Computed values

| Crystal | Symmetry | Method | Result | expt. |
|---|---|---|---|---|
| orthorhombic AgNO2 (silver nitrite) | Imm2, No. 44 | optB88-vdW | average volume per atom 13.4 A^3/atom | volume = 14.10 Å³/atom (diffraction) |
| tetragonal Pb2HfTiO6 | P4/mmm, No. 123 | WC | theoretical bandgap energy 2.21 eV | - |